DFT results

## Sn4GeS5Se5 (space group P3m1), Cl substituting for S (site 5 of 5), 6.67% Cl
r2SCAN results
theoretical widest gap near the Fermi level: 0.375 eV
theoretical gap between filled and empty levels: 0.000 eV

## Mg2AsI (space group P3m1), Te substituting for I, under -0.75% of biaxial strain in the (0001) plane (on the ordered crystal's own axes), 11.1% Te
PBEsol+D3 results
theoretical widest gap near the Fermi level: 1.144 eV
theoretical gap between filled and empty levels: 0.000 eV

## rhombohedral Al2O3 (space group R-3, no. 148), P at the O position (P_O), substitution level 1/24
HSE06@PBE results
theoretical widest gap near the Fermi level: 2.773 eV
theoretical gap between filled and empty levels: 1.953 eV
net spin moment of the cell: 1 μB
largest spin moment on one atom: 0.274 μB
experimental value: undoped Al2O3 (phase not stated): band gap 9.0 eV (bulk)

## tetragonal K2TaNbO6 (space group P4/mmm, no. 123)
HSE06@PBE results
theoretical widest gap near the Fermi level: 3.426 eV
theoretical gap between filled and empty levels: 3.426 eV
experimental value: KTa0.5Nb0.5O3 (alloy): band gap 3.6 eV

## Ge5Si7 (space group P1)
PBEsol results
theoretical widest gap near the Fermi level: 0.418 eV
theoretical gap between filled and empty levels: 0.418 eV

## rhombohedral Li2NbBiO6 (space group R-3, no. 148)
PBEsol results
theoretical widest gap near the Fermi level: 1.470 eV
theoretical gap between filled and empty levels: 1.470 eV

## Zn2SeTe (space group Pm), Br substituting for Te (site 1 of 3), 1 in 6
revPBE results
theoretical widest gap near the Fermi level: 0.926 eV
theoretical gap between filled and empty levels: 0.000 eV
experimental value: undoped ZnSe0.5Te0.5 (alloy, F-43m): band gap 2.3 eV

## clinopyroxene MgGeO3, Li at the Mg position (Li_Mg) (site 1 of 2), 12.5% Li doping
LDA results
theoretical widest gap near the Fermi level: 2.345 eV
theoretical gap between filled and empty levels: 0.000 eV
experimental value: undoped MgGeO3 (Pbca): optical gap 5.68 eV (polycrystal, 295 K, diffuse reflectance)

## rhombohedral Ge3Si3SeN7 (space group R3, no. 146), close dopant pair
RPBE results
theoretical widest gap near the Fermi level: 0.654 eV
theoretical gap between filled and empty levels: 0.000 eV

## trigonal ordered WS0.5Se1.5 (space group P3m1, no. 156), Bi at the S position (Bi_S), substitution level 1/4
HSEsol results
remark: doubtful: the moment doesn't fit the electron count, so bands are partly filled on this k-mesh
theoretical widest gap near the Fermi level: 0.974 eV
theoretical gap between filled and empty levels: 0.000 eV
net spin moment of the cell: 0.512 μB
largest spin moment on one atom: 0.107 μB

## orthorhombic Sn2SiGeO8 (space group Immm, no. 71)
PBE results
theoretical widest gap near the Fermi level: 0.830 eV
theoretical gap between filled and empty levels: 0.830 eV

## rhombohedral SnGeSi4N8 (space group R3m, no. 160)
PBEsol results
theoretical widest gap near the Fermi level: 2.025 eV
theoretical gap between filled and empty levels: 2.025 eV

## hexagonal BaZnBO3F (space group P-6, no. 174)
HSE06@PBE results
theoretical widest gap near the Fermi level: 5.375 eV
theoretical gap between filled and empty levels: 5.375 eV
experimental value: optical gap 5.56 eV (UV cut-off)

## monoclinic SiO2 (space group C2, no. 5), B at the Si position (B_Si) (site 1 of 3), substitution level 1/8
PBEsol results
theoretical widest gap near the Fermi level: 5.378 eV
theoretical gap between filled and empty levels: 0.309 eV
experimental value: undoped SiO2 (phase not stated): band gap 9.0 eV (300 K)

## trigonal YScInN3 (space group P3m1, no. 156)
HSE06 results
theoretical widest gap near the Fermi level: 2.223 eV
theoretical gap between filled and empty levels: 2.223 eV

## trigonal Ge2Sc2Te5 (space group P-3m1, no. 164), neutral Te-site vacancy (V_Te) (next to 3 Ge and 3 Sc), simulation box of 36 atoms
HSE03 results
theoretical widest gap near the Fermi level: 0.663 eV
theoretical gap between filled and empty levels: 0.663 eV

## GaAl3O6 (space group R3), neutral O interstitial, 40-atom cell
PBEsol results
theoretical widest gap near the Fermi level: 4.308 eV
theoretical gap between filled and empty levels: 4.308 eV
experimental value: GaAl3O6 (alloy, R-3c): band gap 7.88 eV (film, XPS energy-loss onset)

## tetragonal ordered Ge0.5Si0.5O2 (space group P-42_1m, no. 113), neutral antisite Si on the Ge sublattice (Si_Ge), simulation box of 24 atoms
B3LYP results
theoretical widest gap near the Fermi level: 5.294 eV
theoretical gap between filled and empty levels: 5.294 eV

## hexagonal Mg2ZnO3 (space group P-6m2, no. 187), Cu at the Mg position (Cu_Mg) (site 2 of 3), 25% Cu doping
HSE06 results
remark: doubtful
theoretical widest gap near the Fermi level: 1.631 eV

## rhombohedral ordered Mg0.5Zn0.5O (space group R-3m, no. 166), neutral O-site vacancy (V_O), simulation box of 28 atoms
r2SCAN+D4 results
theoretical widest gap near the Fermi level: 2.996 eV
theoretical gap between filled and empty levels: 2.996 eV
experimental value: Mg0.5Zn0.5O (alloy): band gap 4.5 eV (film)

## monoclinic Ge2Si5 (space group C2/m, no. 12)
PBE results
theoretical widest gap near the Fermi level: 0.583 eV
theoretical gap between filled and empty levels: 0.583 eV

## rutile HfO2 (space group P42/mnm), neutral O interstitial, 24-atom cell
PBEsol results
theoretical widest gap near the Fermi level: 3.963 eV
theoretical gap between filled and empty levels: 3.963 eV
experimental value: undoped HfO2 (monoclinic, P21/c): band gap 5.7 eV

## rhombohedral Li2TaSbO6 (space group R3, no. 146), neutral Li-site vacancy (V_Li) (site 1 of 2), simulation box of 40 atoms
PBEsol results
theoretical widest gap near the Fermi level: 3.062 eV
theoretical gap between filled and empty levels: 0.000 eV

## CdZnO2 (space group Pmn21), Cu substituting for Zn, 1 in 8
HSE06 results
theoretical widest gap near the Fermi level: 1.546 eV
theoretical gap between filled and empty levels: 1.546 eV
net spin moment of the cell: 1 μB
largest spin moment on one atom: 0.759 μB

## trigonal Ga8Te3Se3S2 (space group P3m1, no. 156)
PBE0@PBE results
theoretical widest gap near the Fermi level: 1.371 eV
theoretical gap between filled and empty levels: 1.371 eV

## orthorhombic ordered Ge0.25Si0.75O2 (space group Cmmm, no. 65)
HSE06 results
theoretical widest gap near the Fermi level: 5.808 eV
theoretical gap between filled and empty levels: 5.808 eV

## rhombohedral Ge7Si5 (space group R3, no. 146)
rSCAN results
theoretical widest gap near the Fermi level: 0.519 eV
theoretical gap between filled and empty levels: 0.519 eV

## rhombohedral MgSiN2 (space group R-3m, no. 166)
r2SCAN+D4 results
theoretical widest gap near the Fermi level: 5.097 eV
theoretical gap between filled and empty levels: 5.097 eV
experimental value: MgSiN2 (Pna21): band gap 5.6 eV (X-ray emission and absorption)

## monoclinic GeSi2N4 (space group P2_1/m, no. 11), neutral antisite Si on the Ge sublattice (Si_Ge), simulation box of 28 atoms
HSE06@PBE results
theoretical widest gap near the Fermi level: 5.053 eV
theoretical gap between filled and empty levels: 5.053 eV

## cubic perovskite CsCaCl3 (space group Pm-3m, no. 221)
HSE06@PBE results
theoretical widest gap near the Fermi level: 7.095 eV
theoretical gap between filled and empty levels: 7.095 eV

## monoclinic Ga2AlPAs2 (space group Pm, no. 6), neutral antisite As on the P sublattice (As_P) (next to 3 Al and 1 Ga), simulation box of 24 atoms
HSE06@PBE results
theoretical widest gap near the Fermi level: 1.865 eV
theoretical gap between filled and empty levels: 1.865 eV

## trigonal ordered Hf0.6Zr0.4S2 (space group P-3m1, no. 164), neutral Hf-site vacancy (V_Hf) (site 2 of 2), simulation box of 45 atoms
HSE06@PBE results
theoretical widest gap near the Fermi level: 1.560 eV
theoretical gap between filled and empty levels: 1.560 eV